First-principles data

[HSE06] monoclinic Sc2Ga2AlN5 [#12]: theoretical maximum gap around the Fermi energy = 2.781 eV, theoretical energy separation between the highest filled and lowest empty states = 2.781 eV
[DD-r2SCANH] CsRbBr2F2 [I4mm], Ba substituting for Rb, 1 in 5: theoretical maximum gap around the Fermi energy = 4.109 eV, theoretical energy separation between the highest filled and lowest empty states = 4.109 eV, total spin magnetic moment of the cell = 1 μB, maximum spin magnetic moment on a single atom = 0.465 μB
[N12-SX] orthorhombic Ga3Al5P5Sb3 [#25], B substituting for Al (site 2 of 5), 1 out of 10: theoretical maximum gap around the Fermi energy = 1.137 eV, theoretical energy separation between the highest filled and lowest empty states = 1.137 eV
[r2SCAN+D3(BJ)] ε-gallium monoselenide: theoretical maximum gap around the Fermi energy = 1.425 eV, theoretical energy separation between the highest filled and lowest empty states = 1.425 eV; vs lab value: band gap 2.0 eV (300 K)
[DD-PBE0] orthorhombic Sr2HgP2 [#36], Sb substituting for P (8-fold site), 1 out of 12: theoretical maximum gap around the Fermi energy = 0.863 eV, theoretical energy separation between the highest filled and lowest empty states = 0.863 eV
[r2SCANh] BaPbHf2O6 [Amm2], Zr substituting for Hf, 1 in 6: theoretical maximum gap around the Fermi energy = 5.012 eV, theoretical energy separation between the highest filled and lowest empty states = 5.012 eV
[PBEsol] tetragonal HfZrSn2S8 [#119], neutral missing Sn atom (site 1 of 2), 24-atom simulation cell: theoretical maximum gap around the Fermi energy = 0.334 eV, theoretical energy separation between the highest filled and lowest empty states = 0.334 eV
[DSH] orthorhombic Ga6P3As2Sb [#25], neutral missing Ga atom (site 3 of 6), 24-atom simulation cell (remark: doubtful: the moment doesn't fit the electron count, so bands are partly filled on this k-mesh): theoretical maximum gap around the Fermi energy = 0.569 eV, theoretical energy separation between the highest filled and lowest empty states = 0.000 eV, total spin magnetic moment of the cell = 0.750 μB, maximum spin magnetic moment on a single atom = 0.133 μB
[DD-r2SCANH] BeZnS2 [I-42d], Cu substituting for Zn, 1 in 8: theoretical maximum gap around the Fermi energy = 3.500 eV, theoretical energy separation between the highest filled and lowest empty states = 0.000 eV, maximum spin magnetic moment on a single atom = 0.366 μB
[r2SCANh] rhombohedral BeCdZn2S4 [#160]: theoretical maximum gap around the Fermi energy = 2.904 eV, theoretical energy separation between the highest filled and lowest empty states = 2.904 eV
[evGW0@r2SCAN] monoclinic Cd3O2S [#9], Zn substituting for Cd (next to 3 O), 1 out of 18 (remark: doubtful: the k-mesh, or the interpolation on it, may be too coarse): theoretical maximum gap around the Fermi energy = 0.391 eV, theoretical energy separation between the highest filled and lowest empty states = 0.391 eV
[HSE06] orthorhombic Ba2BiInSe5 [#36]: theoretical maximum gap around the Fermi energy = 1.811 eV, theoretical energy separation between the highest filled and lowest empty states = 1.811 eV; vs lab value: optical gap 1.4 eV (powder, 298 K, diffuse reflectance)